First-principles data

formula; space group; system; method; remark; result; expt.
Ta2FeZn3; R-3m; on the lattice of Zr2FeZn3; MACE-MPA-0 (machine-learned potential); -; highest zone-centre vibration of the computed cell 258.9 cm⁻¹; -
K3Au2Br; P4/mmm; -; r²SCAN; -; lowest optical phonon at the zone centre (negative if imaginary) 33.94 cm⁻¹; -
Ir2CoCuAl4; C222; -; PET-OMat-S (machine-learned potential); -; lowest optical phonon at the zone centre (negative if imaginary) 95.12 cm⁻¹; -
HfSn2S6; P-31m; -; HSE06+D3(BJ); -; volume 21.9 Å³ per atom; -
Hf3Se4Te2; C2/m; under biaxial strain of -1.5% in the (100) plane; LDA; -; density of states within about 0.2 eV of the Fermi level 0.166 states/eV per atom; -
Sr2ZnO2Br2; C2/m; under biaxial strain of +0.5% in the (100) plane; r²SCAN; -; "lattice constant a 11.47 Å; lattice constant b 4.036 Å; lattice constant c 7.903 Å; density 4.639 g/cm³; mean distance to the nearest neighbour 2.369 Å; shortest distance from O to its first shell of neighbours 1.790 Å"; -
W5Au; Cmmm; -; GGA-PBEsol; -; energy of formation 0.26 eV per atom; -
V2MnOs2; I4mm; -; r²SCAN; -; "density 13.75 g/cm³; mean distance to the nearest neighbour 2.497 Å; mean distance from Mn to its 8 nearest neighbours 2.545 Å; mean distance from Os to its 8 nearest neighbours 2.606 Å"; -
thortveitite-type yttrium disilicate; -; under biaxial strain of +1% in the (001) plane; HSE; -; calculated smallest direct gap 6.481 eV; -
molybdenum diphosphide; C2/m; -; PET-OMat-S (machine-learned potential); -; volume 14.7 Å³ per atom; -
Pt3S2Se2Te2; P3m1; -; r²SCAN+D3(BJ); -; density of states within about 0.2 eV of the Fermi level 0.349 states/eV per atom; -
PtZn2Ge; P6_3/mmc; -; GGA-PBEsol; -; lowest optical phonon at the zone centre (negative if imaginary) 38.31 cm⁻¹; -
IrGe; P2_13; -; GGA-PBEsol; -; energy of formation -0.19 eV per atom; IrGe (Pnma): formation enthalpy -66.2 kJ/mol (by direct synthesis calorimetry)
half-Heusler TaPtGa; -; -; GGA-PBEsol; -; energy of formation -0.58 eV per atom; -
GaBNAs; P-6m2; -; r²SCAN; -; calculated smallest direct gap 0.593 eV; -
CoFe3Cu; P2/m; -; GGA-PBEsol; -; energy of formation 0.12 eV per atom; -
HgZn2Te3; Imm2; -; LDA; -; energy of formation -0.33 eV per atom; -
RbSiH2; C2; -; r²SCAN+D3(BJ)-ATM; -; volume 23.5 Å³ per atom; -
ordered Mg0.5Hg0.25Zn0.25S; P3m1; under 4 GPa; HISS; -; calculated smallest direct gap 2.767 eV; -
EuMn2Sb2; P3m1; -; r²SCAN; -; "density of states within about 0.2 eV of the Fermi level 0.423 states/eV per atom; spin polarisation near the Fermi level 90.38 %; largest spin moment on one atom 6.880 μB"; -
CaSnAs2O8; C2/m; -; GGA-PBEsol; -; "shear modulus (Hill average) 39.05 GPa; Young's modulus (Hill average) 96.09 GPa; Poisson's ratio (Hill average) 0.231; longitudinal speed of sound in a polycrystal 5.008 km/s; transverse speed of sound in a polycrystal 2.964 km/s"; -
TiMo3CN3; Pm-3m; -; GGA-PBEsol; -; "density of states within about 0.2 eV of the Fermi level 0.558 states/eV per atom; shear modulus (Hill average) 134.6 GPa; Young's modulus (Hill average) 357.5 GPa; elastic constant C11 729.7 GPa; elastic constant C12 156.3 GPa; elastic constant C44 76.67 GPa"; -
La2PtSe; P4/mmm; -; GGA-PBEsol; -; volume 27.1 Å³ per atom; -
Ti2InC; P63/mmc; -2.25% uniaxial strain along [0001], other dimensions held; HSE; -; lowest optical phonon at the zone centre (negative if imaginary) 73.81 cm⁻¹; -
CrCu3TeSe3; R3m; -; HSE; -; net moment 0.13 μB per atom; -
Sr3CoO6; C2/m; using the Ba3CoO6 cell parameters; HSE; -; net moment 0.30 μB per atom; -
Mo2ReSSe5; Cm; under biaxial strain of -0.8% in the (001) plane; r²SCAN+D3(BJ); -; "longest distance from S to its first shell of neighbours 2.388 Å; strain normal to the (001) plane 0.583 %"; -
MoAu3; P6_3/mmc; using the MoIr3 cell parameters; PBEsol+SOC; -; density of states within about 0.2 eV of the Fermi level 0.992 states/eV per atom; -
Te4As3PI4; P3m1; -; r²SCAN+D3(BJ); without LO-TO splitting; top optical phonon 258 cm⁻¹; -
Ba2SrWO6; Fm-3m; -; r²SCAN; without LO-TO splitting; top optical phonon 849 cm⁻¹; -
Ti2Pt2NiCuZn2; P-4m2; -; GGA-PBEsol; -; calculated band gap 0.00 eV; -
MoIr2Cu; I4/mmm; -; r²SCAN; -; bulk modulus 304 GPa; -